First-principles data

We ran HSE on barium lithium scandium oxide (Ba₂LiScO₄) in P4/mmm ((001) biaxial strain, ε∥ = +1%, ε⊥ = 0) and found that its calculated VBM–CBM gap is 3.07 eV.
When tantalum niobium phosphide (TaNbP₂) in Imm2 (uniaxial ε_[100] = +1%, ε⊥ = 0) is calculated with GGA-PBE (remark: doubtful: the k-mesh, or the interpolation on it, may be too coarse; without LO-TO splitting), the top zone-centre optical mode is 389 1/cm.
When BaTiO₃ (BTO) in Amm2 (+2% uniaxial deformation along [010]) is calculated with SevenNet-0 (machine-learned potential), the strain energy is 2.130 meV atom⁻¹ and the uniaxial tensile stress (negative in compression) is 2.394 GPa.
We ran SCAN on PtPb4 in P4/nbm (-2.25% biaxial strain in the (100) plane) and found that its electronic density of states near the Fermi level (within about 0.2 eV) is 0.434 states/eV per atom.
We ran PW91 on In₆PAs₅ in P3m1 (remark: doubtful: it includes the strain energy of another functional's geometry) and found that its enthalpy of formation is -0.24 eV atom⁻¹.
When SiO₂ (silica) in I-4m2 (ε_biax = -1.5% in the (100) plane) is calculated with GGA-PBEsol, the conduction-band effective mass is 0.64 mₑ. When SiO2 (amorphous) is measured, the electron mass is 0.5 m_e (film, tunnelling effective mass, thermally grown thin oxide, Fowler-Nordheim tunnelling).
When Mg5Cu2O7 in C2/m is calculated with optB86b-vdW, the calculated VBM–CBM gap is 0.00 eV.
When SrRuO₃ (SRO) in Pnma (-3% uniaxial deformation along [001]) is calculated with GGA-PBE, the electronic density of states near the Fermi level (within about 0.4 eV) is 0.830 states/eV per atom.
When manganese tin arsenide (Mn₃SnAs) in R-3m is calculated with HSEsol (remark: not the ground state), the calculated VBM–CBM gap is 0.00 eV.
When B₂NP in Cm (ε_biax = +1.5% in the (001) plane) is calculated with GGA-PBEsol, the volume is 8.8 Å^3/atom.
When tantalum silicide (Ta₃Si) in Pm-3n (fixed Mo₃Si cell) is calculated with BLYP, the electronic density of states near the Fermi level (within about 0.2 eV) is 1.060 states/eV per atom.
We ran GGA-PBEsol on lanthanum lutetium aluminum oxide (LaLuAl₂O₆) in I-42m and found that its conduction-band effective mass is 0.71 mₑ.
We ran r²SCAN on zirconium tungsten molybdenum nitride (ZrW₂MoN₄) in P2/m and found that its calculated VBM–CBM gap is 0.00 eV.
When AuC6 in P6/mmm (at 12 GPa) is calculated with optB88-vdW, the volume is 10.6 Å^3/atom.
We ran revPBE on SnGeS₂ in Cm and found that its min. optical phonon freq. at Γ (imag. as negative) is 72.92 1/cm.
When Na₄Br₃Cl in Pm-3m is calculated with SCAN, the conduction-band effective mass is 0.34 mₑ.
We ran GGA-PBEsol on lanthanum titanium manganese sulfide (La₂TiMnS₆) in Fm-3m and found that its crystal density is 4.912 g/cm3, its mean NN distance is 2.463 Å, its cell length a is 9.185 Å and its average Mn-site bond length (6 nearest neighbors) is 2.258 Å.
We ran SevenNet-0 (machine-learned potential) on silver yttrium gold chloride (Ag₂YAuCl₆) in Fm-3m and found that its volume is 29.2 Å^3/atom.
We ran SevenNet-0+D3(BJ) (machine-learned potential) on CuAu-ordered AlGaAs₂ and found that its volume is 22.8 Å^3/atom.
When CuCl₂ (copper(II) chloride) in P4/mmm is calculated with r²SCAN, the average vF is 4.490 10⁵ m/s.
We ran HSE06+D4 on calcium zinc oxide (CaZn₃O₄) in R3m (uniaxial ε_[11-20] = -3.6%, ε⊥ = 0) and found that its calculated VBM–CBM gap is 2.49 eV.
We ran GGA-PBEsol on cobalt palladium boride (CoPd₃B₂) in Fmm2 (fixed CoNi₃B₂ cell) and found that its magnetization M is 0.00 Bohr magnetons per atom.
We ran LDA+SOC on AgAl in P-6m2 and found that its electronic density of states near the Fermi level (within about 0.2 eV) is 0.249 states/eV per atom and its average vF is 9.541 10⁵ m/s.
When SnGe in P63mc is calculated with PET-OMAD-S (machine-learned potential), the min. optical phonon freq. at Γ (imag. as negative) is 37.17 1/cm.
We ran GGA-PBE on Li2IrFeO4 in R-3m (at 6 GPa) (remark: doubtful: the run may have ended in a false, metastable or unconverged electronic or spin state) and found that its electronic density of states near the Fermi level (within about 0.2 eV) is 0.939 states/eV per atom, its electron spin polarization in an energy window around EF is 10.83 % and its max. atomic spin moment ms is 2.002 μ_B.
When h-boron nitride in P6₃/mmc (-3% uniaxial deformation along [11-20]) is calculated with GFN1-xTB (tight binding), the volume is 9.0 Å^3/atom. In experiments on unstrained BN (P63/mmc), the volume is 9.04 Å³/atom (diffraction).
We ran rev-vdW-DF2 on ScInH2F2 in R3m and found that its enthalpy of formation is -1.56 eV atom⁻¹.
When a 2D sheet of GeSSe (ε_biax = -1% in plane) is calculated with PBE+D3(BJ), the min. optical phonon freq. at Γ (imag. as negative) is 99.67 1/cm.
When CaF2 in Pnnm is calculated with GGA-PBEsol (remark: without LO-TO splitting), the top zone-centre optical mode is 427 1/cm. Experimentally, CaF2 (fluorite, Fm-3m) has a highest zone-centre phonon of 323 cm⁻¹ (single crystal, 300 K, Raman spectroscopy).
We ran HSE06@PBE on CSiO₄ in I4₁md (-2.4% uniaxial deformation along [110]) and found that its calculated VBM–CBM gap is 7.15 eV.
When C in Ia-3 is calculated with SCC-DFTB (tight binding), the volume is 5.6 Å^3/atom. Measurements on C (Fd-3m) find a volume of 5.67 Å³/atom (diffraction).
We ran GGA-PBEsol on CoWP in Pnma (-1% uniaxial strain along [010]) and found that its electronic density of states near the Fermi level (within about 0.4 eV) is 0.628 states/eV per atom, its strain energy is 1.035 meV atom⁻¹ and its uniaxial tensile stress (negative in compression) is -2.547 GPa.